Formula  Space group  System  measured  Method  Remark  Result
VFe3  I4/mmm  at the lattice parameters of VPt3  -  DFT-PBEsol  doubtful  elastic constant C33 -18.00 GPa; elastic constant C44 -33.47 GPa; maximum local spin moment 2.561 μ_B
Zr3Ta5Si8  Pm  -  -  DFT (r2SCAN)  -  crystallographic density Dx 9.110 g/cm³; average nearest-neighbor distance ⟨dNN⟩ 2.530 angstrom; unit-cell edge length a 6.644 angstrom; b-axis lattice constant 3.773 angstrom; c-axis lattice parameter 10.20 angstrom; interaxial angle β in the conventional cell 90.34 °
delafossite CuInO2  -  -  -  hybrid DFT (HSE06)  -  CBM effective mass 0.46 m_e
B2 CaSe  -  -  -  PET-OMat-S+D3(BJ) (machine-learned potential)  -  average volume per atom 23 A^3/atom
HfTiVSe6  Cm  +1.5% uniaxial strain parallel to [010]  -  r2SCAN+D3(BJ)  -  d_max from Hf to its first coordination shell 2.659 angstrom; average strain perpendicular to the loading direction -0.405 %
Ag2CoAl3  P4/mmm  -  -  SCAN+rVV10  -  average volume per atom 14 A^3/atom
Sr2FeCuO4  C2/m  at 4.5 GPa  -  r2SCAN+rVV10  -  maximum local spin moment 2.550 μ_B
Ti8Fe3Ag  P4/mmm  -  -  hybrid DFT (HSE06)  -  computed bandgap 0.0 eV
CaZrSiGeO7  P1  under biaxial strain of -1.6% in the (001) plane  -  DFT-PBEsol  -  elastic strain energy 4.740 meV/atom; mean in-plane stress σ∥ (positive = tensile) -3.423 GPa
Cr3C2  Cmcm  (001) plane strained biaxially by +3%, remaining dimensions unchanged  -  DFT-PBEsol  -  density of states N(E) averaged over approximately EF ± 0.2 eV 0.769 states/eV per atom; elastic strain energy 34.52 meV/atom; mean in-plane stress σ∥ (positive = tensile) 19.95 GPa
SnS2  Fd-3m  strained +1.2% in shear between [001] and [110]  -  DFT (r2SCAN)  doubtful  directionally averaged hole effective mass (harmonic mean) 0.866 m_e
AgCu2AsSe4  I-42m  -  -  r2SCAN+D4  -  density of states N(E) averaged over approximately EF ± 0.2 eV 0.073 states/eV per atom
CN6O  Pnma  at 1 GPa  CN6O (Pnma) at ambient pressure: volume 13.58 Å³/atom (150 K, diffraction)  rev-vdW-DF2  -  average volume per atom 12 A^3/atom
CaZrO3  R-3c  -  CaZrO3 (Pm-3m): volume 12.99 Å³/atom (diffraction)  rigid-ion Morse (force field)  -  average volume per atom 13 A^3/atom
V3PO7  R3m  parallel (FM) spin order  -  PBE0  -  maximum local spin moment 1.902 μ_B
C4H10N4Te2  P-1  at 4 GPa  -  HSE06+D3  -  computed bandgap 2.8 eV
Ge2Te5  C2/m  -  -  GW (G0W0@HSE06)  -  computed bandgap 0.8 eV
ordered Hf0.75Zr0.25S2  R-3m  -  -  HSE06+D3  -  unit-cell edge length a 7.259 angstrom; c-axis lattice parameter 18.42 angstrom; crystallographic density Dx 5.234 g/cm³; average nearest-neighbor distance ⟨dNN⟩ 2.535 angstrom
Mn5B2  C2/c  -  -  DFT (r2SCAN)  doubtful  formation energy -0.2 eV atom⁻¹
Ta8Hg  I4/mmm  +0.8% uniaxial strain parallel to [110]  -  DFT (r2SCAN)  -  average strain perpendicular to the loading direction -0.261 %
D03 Fe3Al  -  under biaxial strain of -1% in the (111) plane  -  DFT-PBEsol  -  average volume per atom 11 A^3/atom
Al2B5N4As3  R3m  -  -  GFN1-xTB (tight binding)  -  density of states N(E) averaged over approximately EF ± 0.4 eV 0.093 states/eV per atom
Mo5Ru2  C2/m  -  -  optB88-vdW  -  density of states N(E) averaged over approximately EF ± 0.2 eV 0.940 states/eV per atom
BaCa3Sn2Sb4  C2  at 1 GPa  -  DFT (r2SCAN)  -  average volume per atom 31 A^3/atom
SrB2PbSe6  R-3  -  -  BEEF-vdW  -  formation energy -0.4 eV atom⁻¹
Ba2SrMoO6  Fm-3m  -  -  hybrid DFT (HSE06)  -  computed minimum direct band gap 3.516 eV
Hf2Ir3Ni3  Pmmm  (010) plane strained biaxially by +1.5%, remaining dimensions unchanged  -  DFT (LDA)  -  density of states N(E) averaged over approximately EF ± 0.2 eV 0.915 states/eV per atom
C10H6F6N2O2  P-1  -  -  r2SCAN+D3(BJ)  doubtful  directionally averaged hole effective mass (harmonic mean) 6.496 m_e
Ti3MoCo2Si2Ge  Ima2  -  -  HSE12  -  computed bandgap 0.0 eV
Hf2NbVO8F2  Cm  -  -  AM05  doubtful: it includes the strain energy of another functional's geometry  formation energy -3.1 eV atom⁻¹
ordered ZnSe0.5Te0.5  R3m  R3m site ordering, fraction of unlike pairs = 12%  ZnSe0.5Te0.5 (alloy, F-43m): band gap 2.3 eV  hybrid DFT (HSE06)  -  computed bandgap 1.4 eV
3R-MoS2  R3m  -  -  r2SCAN50  -  computed bandgap 3.6 eV